{"compound": "Cd2Zn2SSe3", "space_group": "Amm2", "system": "Al substituting for Cd, 1 in 8", "method": "HSE", "calculated largest Eg near the Fermi energy [eV]": 1.788, "calculated electronic gap between occupied and empty levels [eV]": 0.000}
{"compound": "Mn2NiAl3 (110) surface", "space_group": "P4/mmm", "system": "7.8 Å film", "method": "SevenNet-0 (machine-learned potential)", "γ_surf [J/m²]": 1.58}
{"compound": "AgAt", "space_group": "F-43m", "method": "r2SCAN+D3(BJ)", "calculated band gap Eg [eV]": 0.89}
{"compound": "Ga5As3Te3", "space_group": "Pmm2", "method": "HSE12s", "average DOS within approximately ±0.4 eV of the Fermi level [states/eV per atom]": 0.016}
{"compound": "CuAgO2", "space_group": "I4122", "method": "PBEsol+DMFT", "calculated band gap Eg [eV]": 0.00}
{"compound": "A15 V3Sb", "system": "Si_Sb, 1 in 8", "method": "r²SCAN", "average DOS within approximately ±0.4 eV of the Fermi level [states/eV per atom]": 0.814}
{"compound": "Ca3Pt7Cu2", "space_group": "C2/m", "method": "MS1", "average DOS within approximately ±0.4 eV of the Fermi level [states/eV per atom]": 0.547}
{"compound": "K3Ta2FeO9", "space_group": "P-3m1", "method": "GGA-PBEsol", "calculated electronic gap between occupied and empty levels [eV]": 0.000}
{"compound": "NbPdSi (10-10) surface", "space_group": "P-62m", "system": "9.2 Å film", "method": "r2SCAN+rVV10", "γ_surf [J/m²]": 2.40}
{"compound": "CdC4N2H4Cl2", "space_group": "C2/m", "system": "Te_Cl, 1 in 4", "method": "r²SCAN", "mean dopant–neighbour distance over the 6 closest atoms [Å]": 3.255, "relative variation of the volume per atom [%]": 8.541}
{"compound": "MgPd7Te2", "space_group": "I4/mmm", "system": "neutral Pd_i, 30-atom cell, from the pure elements", "method": "r2SCAN+rVV10", "formation energy E_f [eV]": 0.09}
{"compound": "AuAsTe", "system": "film with its surfaces parallel to the (010) planes, about 8 Å thick (on the ordered crystal's own axes), with Sb for the outermost As", "method": "r²SCAN", "calculated band gap Eg [eV]": 0.00}
{"compound": "InTiO2", "space_group": "C2/m", "method": "GGA-PBEsol", "bulk modulus B [GPa]": 130}
{"compound": "Sn2SiGeTe6", "space_group": "P31m", "method": "r2SCAN+rVV10", "E_form [eV atom⁻¹]": -0.17}
{"compound": "NbRh2Zn", "space_group": "I4/mmm", "system": "neutral Nb_Zn, 32-atom cell, from the pure elements", "method": "PET-MAD-S 1.6 (machine-learned potential)", "remark": "doubtful: it relaxed to a cell whose proportions differ from the given one's by over 8%", "formation energy E_f [eV]": 1.79}
{"compound": "La2CoPtO6", "space_group": "P21/c", "measured": "ordered moment = 2.8 μB (monoclinic double perovskite, for Co, 12 K, neutron powder diffraction)", "method": "GGA-PBEsol", "maximum site-projected spin moment [μB]": 2.354}
{"compound": "TiIr5 (010) surface", "space_group": "Cmmm", "system": "11.6 Å film", "method": "HSE", "calculated band gap Eg [eV]": 0.00}
{"compound": "Mn5Ga6 (010) surface", "space_group": "Immm", "system": "9.2 Å film", "method": "r²SCAN", "average DOS within approximately ±0.2 eV of the Fermi level [states/eV per atom]": 0.518, "degree of spin polarisation around EF [%]": -40.73, "maximum site-projected spin moment [μB]": 4.152}
{"compound": "TiMo3Te8", "space_group": "Pmm2", "system": "Bi_Te (site 3 of 4), 1 in 16", "method": "rVV10", "substitution energy E_sub [eV]": 1.14}
{"compound": "ScHfCu (100) surface", "space_group": "P4/nmm", "system": "4.7 Å film", "method": "r²SCAN", "γ_surf [J/m²]": 1.84}
{"compound": "Cs2LuAgF6 (110) surface", "space_group": "Fm-3m", "system": "12.9 Å film", "method": "r²SCAN", "electron affinity (EA) [eV]": 2.99}
{"compound": "IrRh6Zn", "space_group": "P4/mmm", "method": "r2SCAN+SOC", "average DOS within approximately ±0.4 eV of the Fermi level [states/eV per atom]": 1.002}
{"compound": "Zr2In9", "space_group": "P-3", "system": "neutral V_In (11-fold site), 33-atom cell", "method": "r²SCAN", "average DOS within approximately ±0.4 eV of the Fermi level [states/eV per atom]": 0.384}
{"compound": "Zr2RhAu6", "space_group": "C2/m", "method": "PET-OMat-S (machine-learned potential)", "volume per atom [Å³ per atom]": 18.2}